Computed values

With HSE06, we obtain for AgBiCl6Cs2 double perovskite a calculated least direct gap of 3.84 eV. With HSE06, we obtain for Nb2MoO6 (space group P-31m) a calculated least direct gap of 1.17 eV. Calculations on magnesium zinc tin oxide (MgZnSnO4) (space group Imma, no. 74) with HSE06 yield a calculated least direct gap of 3.94 eV and a calculated band gap with spin-orbit coupling of 3.94 eV. With HSE06, we obtain for GaMg2N4Sb (space group Pc, no. 7) a calculated least direct gap of 2.89 eV. Calculations on silver indium telluride (AgIn5Te8) (space group C2, no. 5) with HSE06 yield a calculated least direct gap of 0.89 eV and a calculated band gap with spin-orbit coupling of 0.70 eV. Experiment gives AgIn5Te8 (alloy, I-42m) a band gap of 0.99 eV (UV-vis absorption). With HSE06+D3, we obtain for SSi2 (space group Cmcm, no. 63) a calculated least direct gap of 0.59 eV, a density of 2.38 g/cm³ and an energy above competing phases of 104 meV/atom. With HSE06, we obtain for zinc beryllium selenide (ZnBe2Se3) (space group Fdd2, no. 43) a calculated least direct gap of 3.51 eV. Calculations on potassium lutetium oxide (KLuO2) (space group R-3m, no. 166) with HSE06 yield a calculated least direct gap of 5.56 eV. With HSE06, we obtain for O7V2Yb2 pyrochlore a calculated least direct gap of 2.23 eV. With HSE06, we obtain for Ag2GeHgTe4 (space group I-4, no. 82) a calculated least direct gap of 0.55 eV. Calculations on scandium niobium nitride (ScNbN2) (space group P63/mmc, no. 194) with HSE06 yield a calculated least direct gap of 0.40 eV, a density of 6.47 g/cm³ and an energy above competing phases of -118 meV/atom. With HSE06, we obtain for intermetallic SrCaSn (space group Pnma, no. 62) a calculated least direct gap of 0.64 eV.